First-principles data

Q: What does r²SCAN give for the Sr3Ti4O11(010) surface (Cmmm, No. 65) (on: cation) (remark: with the H2O split)?
A: The adsorption energy of H2O on a metal or metalloid ion is -1.16 eV and the adsorption energy of H2O on a metal or metalloid ion less that of NH3 is -0.11 eV.

Q: What does r2SCAN+U give for NiNb2O6 (P4_2/mnm, No. 136)?
A: The formation energy is -2.62 eV/atom.

Q: What does r²SCAN give for MgTi6Ru7 (R-3, No. 148)?
A: The formation energy is -0.73 eV/atom.

Q: What does r²SCAN give for Ca5O4Te (P2_1/m, No. 11)?
A: The shear modulus is 26 GPa and the Young's modulus is 69 GPa.

Task: estimate the r²SCAN result for H in an interstitial position in Co4Pt (I4/m, No. 87).
Answer: binding energy of one added H atom -0.43 eV, volume that one added H atom takes up 1.3 Å³, change of the cell's net moment with one H atom added -0.58 μB and net moment lost on adding one H atom 0.58 μB

Task: estimate the r²SCAN result for Mg3Cr2F12 (P2_12_12, No. 18).
Answer: density 3.53 g/cm³, energy above competing phases 40 meV/atom and cohesive energy 4.78 eV/atom

Task: estimate the r²SCAN result for Na4Hf3Ti9N16 (Pm, No. 6).
Answer: density 6.12 g/cm³, energy above competing phases 31 meV/atom, cohesive energy 6.07 eV/atom and states at Fermi level 0.12 per eV per atom

Task: estimate the r²SCAN result for FeCo4As4 (I4/m, No. 87).
Answer: formation energy -0.10 eV/atom

Q: What does r²SCAN give for LiYCuAl (F-43m, No. 216)?
A: The calculated band gap is 0.00 eV.

Q: What does HSE give for BaI2 (P4_2/mnm, No. 136)?
A: The net magnetic moment is 0.00 μB/atom.

Q: What does r²SCAN give for BaSrRhPdB2N2 (P-4m2, No. 115)?
A: The net magnetic moment is 0.00 μB/atom.

Task: estimate the GGA-PBEsol result for the CsLaOs4Si4(001) surface (P4/mmm, No. 123).
Answer: surface energy 0.33 J/m2

Q: What does r2SCAN+rVV10 give for SrMgCl4 (I4_1/a, No. 88)?
A: The calculated band gap is 6.00 eV.

Q: What does r²SCAN give for the TmAl2Ge2(0001) surface (P6_3/mmc, No. 194)?
A: The surface energy is 0.72 J/m2.

Task: estimate the r²SCAN result for Ni4Th3O4 (I4/mmm).
Answer: density 9.91 g/cm³, cohesive energy 6.55 eV/atom and states at Fermi level 0.536 per eV per atom

Task: estimate the r²SCAN result for LaYRu4Si4 (P4mm, No. 99).
Answer: volume 17.1 Å³/atom

Task: estimate the HSE result for Sr2MgH2S2 (I4/mmm, No. 139).
Answer: calculated band gap 3.72 eV

Task: estimate the r2SCAN+rVV10 result for TeO2 (P212121).
Answer: formation energy -1.06 eV/atom
As measured, TeO2 (P43212) has a formation enthalpy of -322.7 kJ/mol (298.15 K).

Task: estimate the r2SCAN+rVV10 result for TlYThTe4 (P2/m, No. 10).
Answer: volume 36.6 Å³/atom

Task: estimate the r²SCAN result for NiZnP (F-43m, No. 216).
Answer: net magnetic moment 0.00 μB/atom

Task: estimate the r2SCAN+rVV10 result for Ac2O3 (P-3m1, No. 164).
Answer: formation energy -3.66 eV/atom

Q: What does r2SCAN+rVV10 give for B2AsP (P-4m2, No. 115)?
A: The volume is 12.6 Å³/atom.

Q: What does r²SCAN give for SrY2Rh9 (R-3m)?
A: The volume is 17.4 Å³/atom.

Task: estimate the r²SCAN result for Ca2ScOsO6 (P21/c).
Answer: largest atomic moment 1.35 μB, magnetisation 0.00 T and lead of parallel spins over the best other order -50 meV per magnetic atom

Q: What does r2SCAN+U give for CaLa3Al6Th2O18 (P321, No. 150)?
A: The formation energy is -3.62 eV/atom.

Q: What does r²SCAN give for K3Er2(PO4)3 (C2/c, No. 15) (remark: 4f moments left out)?
A: The net magnetic moment is 0.00 μB/atom.

Task: estimate the revTPSS result for NiAu8 (I4/mmm, No. 139).
Answer: density 18.52 g/cm³ and states at Fermi level 0.35 per eV per atom

Task: estimate the r2SCAN+rVV10 result for the CsW2ReTe3(20-1) surface (P2_1/m, No. 11).
Answer: work function 2.94 eV

Q: What does r²SCAN give for NbFeGa2 (Pbam, No. 55)?
A: The volume is 14.8 Å³/atom.

Q: What does r2SCAN+rVV10 give for LaCuTeSe (P3m1, No. 156)?
A: The static permittivity that screens a point charge is 15.0.

Q: What does HSE give for BiInO4 (P-421m)?
A: The calculated least direct gap is 0.80 eV.

Task: estimate the r2SCAN+D4 result for Y2CF2 (P-3m1, No. 164).
Answer: net magnetic moment 0.00 μB/atom